- rock-salt AgCl [Fm-3m]: DFT-PBEsol static relative permittivity 12.2; vs experimental value: static permittivity = 12.3 (at 2 MHz)
- Si2N2O [Cmc21], +3.6% biaxial strain in the (010) plane: DFT-PBEsol static relative permittivity 6.4; vs experimental value: unstrained Si2N2O (Cmc21): static permittivity = 6.17 (dielectric measurement at 1 MHz)
- orthorhombic tridymite (silicon(IV) oxide) [C2221], biaxial ε_∥ = +1.5%, (001) plane: DFT-PBEsol static relative permittivity 3.9; vs experimental value: unstrained SiO2 (amorphous): static permittivity = 3.9 (298 K)
- ScInN2 [R-3m]: DFT (r2SCAN) static relative permittivity 40.1
- SnSi2C3 [I-4m2]: DFT-PBEsol static relative permittivity 11.7
- SnO2 [P3221]: DFT-PBEsol static relative permittivity 8.5; vs experimental value: SnO2 (P42/mnm): static permittivity = 9 (ceramic)
- SbRb3 [Fm-3m], on the lattice of SbK3: DFT-PBE (remark: doubtful) static relative permittivity 14.3
- Zn4TeSe2S [P-42m]: DFT-PBEsol (remark: doubtful) static relative permittivity 10.7